| Crystal | Space group | System | Functional | Volume per atom [Å³/atom] | experimental value |
|---|---|---|---|---|---|
| BaO | F$\bar{4}$3m, #216 | - | PBEsol | 25.2 | - |
| Ti2SO2 | C2 | - | SevenNet-l3i5 (machine-learned potential) | 13.1 | - |
| Al$_{2}$BPAs$_{2}$ | P3m1, #156 | - | r2SCAN | 19.1 | - |
| Cs$_{2}$SrOsO$_{6}$ | Fm$\bar{3}$m, #225 | - | r2SCAN+D3(BJ) | 16.7 | - |
| InAuCu$_{2}$Sn$_{8}$ | I4/mmm, #139 | - | PBEsol | 24.5 | - |
| Ge$_{2}$N$_{2}$O | Cmc2$_{1}$, #36 | +1% strain applied along the [010] axis | BEEF-vdW | 14.3 | unstrained Ge2N2O (Cmc21): volume 13.68 Å³/atom (diffraction) |
| Ba3Sr2CaF6 | C2/m | - | HSE06 | 27.9 | - |
| Ag2CdGeS4 | I-42m | - | PBEsol | 22.3 | - |
| In$_{2}$Al$_{2}$As$_{3}$Sb | R3m, #160 | +3% strain applied along the [1$\bar{1}$00] axis | PBEsol | 27.2 | - |
| InAlN$_{2}$ | P3m1, #156 | pressurized to 6 GPa | PBEsol | 12.5 | - |
| ScAg$_{5}$ | P4/mmm, #123 | - | PBEsol | 17.5 | - |
| LiAgZnSiSe$_{4}$ | I$\bar{4}$, #82 | - | r2SCAN-L | 23.3 | - |